DFT results

* Hf4C3N (P4/mmm): r²SCAN lattice constant a 3.259 Å, lattice constant c 9.245 Å, density 12.92 g/cm³, mean distance to the nearest neighbour 2.286 Å, shortest distance between two atoms 2.271 Å
* (100) stannite SnFeCu2S4 surface, 8.1 Å thick film: r²SCAN (remark: not the ground state) net moment 0.58 μB per atom
* ScAs (P63/mmc), titanium-on-scandium substitution (Ti_Sc), sublattice concentration 1/16: SG4 substitution energy 0.87 eV
* modified-fluorite RuO2, arsenic-on-ruthenium substitution (As_Ru), sublattice concentration 1/8: r²SCAN substitution energy 1.21 eV
* (10-11) Pd3Ir2 surface (R-3m), 7.1 Å thick film: r²SCAN density of states within about 0.2 eV of the Fermi level 1.285 states/eV per atom
* CuSr2P2O8 (C2/m), arsenic-on-phosphorus substitution (As_P), sublattice concentration 1/4: Hartree-Fock (remark: not the ground state) net spin moment of the cell 2 μB, largest spin moment on one atom 0.942 μB
* Sn5PbSe6 (C2/m): PET-MAD-S 1.6 (machine-learned potential) volume 27.8 Å³ per atom
* GaInAuCa (Cmc21): MS1 density of states within about 0.2 eV of the Fermi level 0.307 states/eV per atom
* Pt3Co15Mo3Nb2Ta (P1): r²SCAN net moment 0.50 μB per atom
* Al2In4NP5 (Pm), germanium-on-phosphorus substitution (Ge_P) (site 4 of 5), sublattice concentration 1/10: HSE theoretical gap between filled and empty levels 0.000 eV
* BiIn5Ag2Ni2 (P3m1), lead-on-indium substitution (Pb_In) (6-fold site), sublattice concentration 1/15: r²SCAN+SOC density of states within about 0.4 eV of the Fermi level 0.409 states/eV per atom
* NaC (Immm): GGA-PBEsol volume 17.5 Å³ per atom [experiment: volume 18.05 Å³/atom (diffraction)]